DFT results

Task: estimate the optB88-vdW result for 1T-tantalum diselenide.
Answer: volume 22.8 Å³/atom
In the lab, TaSe2 (P63/mmc) shows a volume of 21.58 Å³/atom (diffraction).